Calculated properties

Q: What does r2SCAN give for Mg3 Zr2 (R3̄m, #166) (+2% biaxial strain in the (0001) plane)?
A: The atomic volume is 24.1 Å^3/atom.

Task: estimate the MS-B86bl result for manganese metal (R3̄m, #166) (+1% biaxial strain in the (0001) plane).
Answer: atomic volume 10.5 Å^3/atom
In experiments on unstrained Mn (I-43m), the volume is 12.21 Å³/atom (298 K, diffraction).

Q: What does PET-OMat-S (machine-learned potential) give for molybdenum phosphide (P6̄m2, #187)?
A: The atomic volume is 14.5 Å^3/atom.
As measured, it has a volume of 14.35 Å³/atom (diffraction).

Q: What does MACE-MPA-0 (machine-learned potential) give for NbMoN (P4/nmm) (+1% biaxial strain in the (001) plane)?
A: The atomic volume is 12.6 Å^3/atom.

Q: What does r²SCAN+D3(BJ)-ATM give for Nb2 S3 Se1 (Cm, #8)?
A: The atomic volume is 20.5 Å^3/atom.

Q: What does PET-MAD-S 1.6 (machine-learned potential) give for Al1 B1 Ta1 Ti2 (P4/mmm, #123)?
A: The atomic volume is 15.5 Å^3/atom.

Q: What does PET-OMat-S (machine-learned potential) give for Co3 Ge4 La2 Mn1 (C222, #21)?
A: The atomic volume is 17.6 Å^3/atom.

Task: estimate the LDA result for Ca2 S1 Se1 (R3̄m, #166).
Answer: atomic volume 22.9 Å^3/atom

Task: estimate the PBEsol result for Co1 In2 (I4/mcm, #140).
Answer: atomic volume 18.3 Å^3/atom
As measured, Co1 In2 (Fddd) has a volume of 18.46 Å³/atom (diffraction).

Q: What does PBEsol give for As2 B3 In2 Sb3 (Imm2, #44)?
A: The atomic volume is 21.6 Å^3/atom.

Q: What does PBEsol give for K1 S2 Tl1 (I4/mcm, #140)?
A: The atomic volume is 25.5 Å^3/atom.

Task: estimate the SevenNet-0 (machine-learned potential) result for Na2 O2 Zn1 (I4/mmm, #139).
Answer: atomic volume 14.8 Å^3/atom

Q: What does PBEsol give for Al1 Ga2 In2 N5 (R3m, #160)?
A: The atomic volume is 12.8 Å^3/atom.

Task: estimate the PET-OMAD-S (machine-learned potential) result for Ca2 Ge1 Si1 Zn2 (P6̄m2, #187).
Answer: atomic volume 20.6 Å^3/atom

Q: What does r2SCAN give for Ag1 Cu2 Ni1 (P2/m, #10)?
A: The atomic volume is 12.7 Å^3/atom.

Q: What does PBEsol give for Au2 Cu1 Zn1 (P4mm, #99)?
A: The atomic volume is 14.8 Å^3/atom.

Q: What does Hartree-Fock+SOC give for F1 Lu1 S1 (P4/nmm, #129)?
A: The atomic volume is 16.6 Å^3/atom.
In experiments on F1 Lu1 S1 (R-3m), the volume is 18.72 Å³/atom (diffraction).

Q: What does B3LYP+SOC give for I1 La1 O4 Sb2 (P4/mmm, #123)?
A: The atomic volume is 19.4 Å^3/atom.

Q: What does PBEsol give for Ni3 Sb1 (Pm3̄m, #221)?
A: The atomic volume is 12.5 Å^3/atom.
When Ni3 Sb1 (Pmmn) is measured, the volume is 13.02 Å³/atom (diffraction).

Q: What does PBEsol give for Ge1 Sn3 (P4̄m2, #115)?
A: The atomic volume is 31.7 Å^3/atom.

Task: estimate the r²SCAN+rVV10+SOC result for Mo1 Rh1 Zr2 (Fm3̄m, #225).
Answer: atomic volume 17.7 Å^3/atom

Q: What does PET-MAD-S 1.6 (machine-learned potential) give for Ge2 P3 Sb1 Zn2 (C2, #5) (-3.6% uniaxial strain along [010])?
A: The atomic volume is 21.5 Å^3/atom.

Task: estimate the PBEsol result for Al3 Ta2 (P4/m, #83).
Answer: atomic volume 16.1 Å^3/atom

Task: estimate the PBEsol result for B1 Y2 (R3̄m, #166).
Answer: atomic volume 24.1 Å^3/atom